| compound | symmetry | theory | remark | result | observed |
|---|---|---|---|---|---|
| Nb | Im-3m | r2SCAN, Reuss's bound at 300 K | - | bulk modulus 170 GPa | bulk modulus 170.3 GPa (bcc, polycrystal, 298 K) |
| Sr2(VO)3(SeO3)5 | Pnma | BLYP | - | formation energy -1.7 eV per atom | - |
| L12 LuPt3 | Pm-3m | r2SCAN | - | lattice constant a 4.056 Å | a = 4.027 Å (diffraction) |
| NaCl-type BaS | - | AM05 | - | lattice constant a 6.366 Å | a = 6.385 Å (NaCl type) |
| MAX-phase Ti2GaN | - | vdW-DF2 | - | lattice constant a 3.083 Å; lattice constant c 13.500 Å | a = 3, c = 13.3 Å |
| cubic Sc2O3 | - | LDA | - | static dielectric constant 16 | static permittivity 14.5 |
| pyrite-type RhSe2 | Pa-3 | rev-vdW-DF2 | - | volume 19 Å³ per atom | volume 17.84 Å³/atom (diffraction) |
| La2O2(SO4) | C2/c | rev-vdW-DF2 | - | formation energy -2.9 eV per atom | - |
| orthorhombic EuMnO3 | - | PBE0 | - | theoretical least direct gap 2.97 eV | - |
| parawollastonite-type CdSiO3 | - | BLYP | - | formation energy -2.2 eV per atom | formation enthalpy -1189 kJ/mol, or -2.465 eV/atom (monoclinic, 298 K) |
| Mn3Ta2O8 | I41/a | r2SCAN+D3 | D3 may have made this false | formation energy -2.6 eV per atom | - |
| Bi2I4O13 | P212121 | PBEsol | - | volume 15 Å³ per atom | volume 15.62 Å³/atom (163 K, diffraction) |